Calculations on Ti₃La₂O₉ in #165 with r2SCAN yield a crystal density of 5.38 g/cm3, an E_hull (compound itself excluded from the hull) of 44 meV/atom and a cohesive energy (E_coh) of 6.92 eV per atom.

With r2SCAN, we obtain for Zr₄Li₆S₁₁ in #12 (remark: without LO-TO splitting) an ω_max(Γ) of 405 cm⁻¹.

With r2SCAN+rVV10, we obtain for SnCa₅Sb₂ in #140 a formation energy of -1.03 eV per atom.

Calculations on A-type lanthanum oxide with r2SCAN (remark: without LO-TO splitting) yield an ω_max(Γ) of 441 cm⁻¹. Experimentally, La2O3 (P-3m1) has a highest zone-centre phonon of 408 cm⁻¹ (single crystal, Raman spectroscopy).

With r2SCAN, for the best-conducting or the mean polarisation, we obtain for ZrYN₂ in #141 an Epl of the lowest plasmon mode (best-conducting or average polarization) of 2.33 eV.

Calculations on In₄MgNa₂ in #166 with r2SCAN yield a total magnetic moment per atom of 0.00 μB/atom.

Calculations on Cu₃Li₂NaN₂ in #5 (temperature: 300) with r2SCAN yield a lattice thermal conductivity anisotropy ratio κ_max/κ_min at 300 K (BTE, r2SCAN) of 1.59, an isotopically pure average lattice thermal conductivity at 300 K (r2SCAN, BTE) of 3.97 W/(m·K), a coherence fraction κC/(κP + κC) at 300 K from r2SCAN BTE calculations of 5 % and a four-phonon (4ph) share of scattering among the phonons responsible for heat transport at 300 K from the Peierls–Boltzmann equation in r2SCAN of 8 %.

Calculations on AlBeTh₂Si₂ in #44 with r2SCAN yield a volume of 20.4 Å³/atom.

Calculations on CuNa₂P in #63 with r2SCAN yield a r2SCAN electronic dielectric constant of 8.87.

With r2SCAN, we obtain for Pd₂LaSb₂ in #129 a formation energy of -0.95 eV per atom.

With r2SCAN+rVV10, we obtain for AgRb₂AsCl₆ in #87 a formation energy of -1.45 eV per atom.

With PBEsol, we obtain for Nb₂Na₂KO₄ in #166 a volume of 13.2 Å³/atom.